Simulation summary

Compound & Space group & Case & Theory & Remark & Result & measured \\
\hline
tetragonal barium molybdate & - & - & r²SCAN & doubtful & hole conductivity effective mass (directional harmonic mean) 3.060 m_e & - \\
H-phase AlTi$_{2}$C & - & at 10 GPa & SevenNet-0 (machine-learned potential) & - & volume 13.1 Å^3/atom & - \\
zinc-blende BeSe & F-43m & -1.2% uniaxial strain along [110] & GGA-PBEsol & - & volume 16.7 Å^3/atom & - \\
NiBi & P63/mmc & on the lattice of NiSb & GGA-PBE & - & computed energy band gap 0.00 eV & unstrained NiBi (B8_1, P63/mmc): band gap = 0 eV (a metal, no gap) \\
wurtzite silicon carbide & - & at 2 GPa & GGA-PBEsol & - & elastic constant C$_{33}$ 557.6 GPa; elastic constant C$_{44}$ 150.8 GPa; Poisson's ratio ν$_{H}$ in the Hill approximation 0.182; longitudinal sound velocity v$_{l}$ (polycrystalline) 12.14 km s⁻¹; shear sound speed (polycrystalline) 7.568 km s⁻¹; θ$_{D}$ from elastic constants 1143 K & SiC (3C, F-43m) at ambient pressure: Debye temperature = 1200 K; SiC (phase not stated) at ambient pressure: Poisson's ratio = 0.17 (dense ceramic), longitudinal speed of sound = 12200 m/s (ceramic, ultrasonic pulse-echo), transverse speed of sound = 7.5 km/s (ceramic, 298 K, hot-pressed) \\
Cu & Fm-3m & - & GFN1-xTB (tight binding) & - & volume 14.0 Å^3/atom & volume = 11.49 Å³/atom (180 K, diffraction) \\
ε-titanium dihydride & - & - & r²SCAN & - & DOS within ~0.2 eV of E$_{F}$ 0.336 states/eV per atom; Drude plasma energy ħω_p averaged over directions 3.247 eV; free-carrier plasma energy in the ab plane 3.182 eV; intraband plasma frequency ω$_{p}$ (E ∥ c) 3.373 eV; ρ$_{0λ}$ averaged over transport directions 15.90 10⁻¹⁶ Ω m²; basal-plane ρλ 16.59 10⁻¹⁶ Ω m² & - \\
Ba$_{2}$GeO$_{4}$ (barium orthogermanate) & I4/mmm, No. 139 & - & rigid-ion Morse (force field) & - & volume 14.6 Å^3/atom & - \\
CdTe (cadmium telluride) & - & -2.4% biaxial strain in the (001) plane & r²SCAN & - & hole conductivity effective mass (directional harmonic mean) 0.206 m_e; strain energy E$_{s}$ 5.430 meV/atom; average in-plane normal stress (+ tensile, − compressive) -1.044 GPa & unstrained CdTe (F-43m): hole mass = 0.63 m_e \\
Mg$_{2}$Si (magnesium silicide) & Fm$\bar{3}$m, No. 225 & -2.4% biaxial strain in the (001) plane, other dimensions held & GGA-PBEsol & - & strain energy E$_{s}$ 12.38 meV/atom; average in-plane normal stress (+ tensile, − compressive) -3.859 GPa & - \\
Al$_{3}$W$_{2}$ & I4/mmm, No. 139 & - & GGA-PBEsol & - & basal-plane ρλ 11.35 10⁻¹⁶ Ω m²; ρλ along the c-axis 14.30 10⁻¹⁶ Ω m²; Poisson's ratio ν$_{H}$ in the Hill approximation 0.325 & - \\
L12 Pd$_{3}$Sc & Pm$\bar{3}$m, No. 221 & - & PET-OMAD-S (machine-learned potential) & without LO-TO splitting & top zone-centre optical mode 211 1/cm & - \\
Cd (cadmium metal) & Fm$\bar{3}$m, No. 225 & - & r²SCAN & - & cell parameter a 4.438 angstrom; calculated density 8.543 g cm⁻³; mean nearest-neighbour distance 3.138 angstrom; average distance d$_{avg}$ from Cd to the 12 nearest atoms 3.138 angstrom & Cd (distorted hcp, P63/mmc): density = 8.64 g/cm³ \\
AlGa$_{2}$InP$_{4}$ & P$\bar{4}$m2, No. 115 & - & PET-OMAD-S (machine-learned potential) & without LO-TO splitting & top zone-centre optical mode 433 1/cm & - \\
Li$_{2}$CaSiO$_{4}$ (lithium calcium silicate) & I$\bar{4}$2m, No. 121 & - & RPBE & - & volume 11.0 Å^3/atom & volume = 10.33 Å³/atom (diffraction) \\
Ca4SeS3 & Pm-3m & - & GGA-PBEsol & - & bulk modulus K 59 GPa & - \\